Q: What does DFT-PBEsol give for neodymium sesquitelluride (space group Pnma)?
A: The average volume per atom is 31.3 A^3/atom.
Experiment gives it a volume of 31.72 Å³/atom (153 K, diffraction).

Task: estimate the HSEsol result for lorandite (TlAsS2).
Answer: average volume per atom 25.6 A^3/atom
As measured, it has a volume of 25.61 Å³/atom (diffraction).

Task: estimate the rVV10 result for Heusler Co2MnSi (space group Fm-3m).
Answer: average volume per atom 11.3 A^3/atom
In the lab, it shows a volume of 11.09 Å³/atom (diffraction).

Task: estimate the vdW-DF3-opt2 result for zinc-blende cadmium sulphide (space group F-43m).
Answer: average volume per atom 25.2 A^3/atom
As measured, it has a volume of 24.81 Å³/atom (diffraction).

Task: estimate the DFT-r2SCAN result for orthorhombic I (space group Cmce).
Answer: average volume per atom 43.9 A^3/atom
In the lab, it shows a volume of 41.15 Å³/atom (100 K, diffraction).

Task: estimate the HSE06+D3 result for D022 VPt3.
Answer: average volume per atom 14.2 A^3/atom
When VPt3 (I4/mmm) is measured, the volume is 14.58 Å³/atom (diffraction).

Q: What does RPBE give for rock-salt zirconium mononitride?
A: The average volume per atom is 12.3 A^3/atom.
In the lab, it shows a volume of 11.99 Å³/atom (diffraction).

Task: estimate the MS2 result for cubic thallium manganese chloride.
Answer: average volume per atom 24.9 A^3/atom

Q: What does r²SCAN+D3 give for YNiAl (space group P-62m)?
A: The average volume per atom is 17.8 A^3/atom.

Q: What does r²SCAN+D3 give for EuCdGeS4 (space group Ama2)?
A: The average volume per atom is 23.5 A^3/atom.

Q: What does r²SCAN+D3 give for monoclinic bismuth iron molybdate (remark: D3 may have made this false)?
A: The average volume per atom is 13.6 A^3/atom.

Q: What does revTPSS give for Na2Ga2GeS6 (space group Fdd2)?
A: The average volume per atom is 24.1 A^3/atom.
When it is measured, the volume is 23.31 Å³/atom (293 K, diffraction).

Q: What does vdW-DF2 give for SrAuSi3 (space group I4mm)?
A: The average volume per atom is 21.6 A^3/atom.

Task: estimate the PBE0 result for LaTe3 (space group Cmcm).
Answer: average volume per atom 33.2 A^3/atom

Q: What does HSE06+D3 give for strontium nitrate (space group Pa-3)?
A: The average volume per atom is 12.9 A^3/atom.
Experimentally, it has a volume of 13.29 Å³/atom (173 K, diffraction).

Q: What does DFT-r2SCAN give for BaNd2CuO5 (space group P4/mbm)?
A: The average volume per atom is 14.6 A^3/atom.
Experimentally, it has a volume of 14.49 Å³/atom (diffraction).